[HSEsol] AgBiS2 (P4mm): calculated band-gap energy = 0.43 eV; vs lab value: AgBiS2 (phase not stated): band gap 0.9 eV (reflectivity)
[HSE06] NdPd2Sn2 (I4/mmm), ε_[100] = -1%, uniaxial: largest local magnetic moment (spin contribution) = 3.092 μ_B
[rVV10] C17H15NO4 (P1), -1% biaxial strain in the (001) plane: volume per atom = 9.2 Å3/atom; vs lab value: unstrained C17H15NO4 (P1): volume 10.02 Å³/atom (293 K, diffraction)
[HISS] Fe6PtPdNi2 (P4mm), -4.5% biaxial strain parallel to (001): calculated band-gap energy = 0.00 eV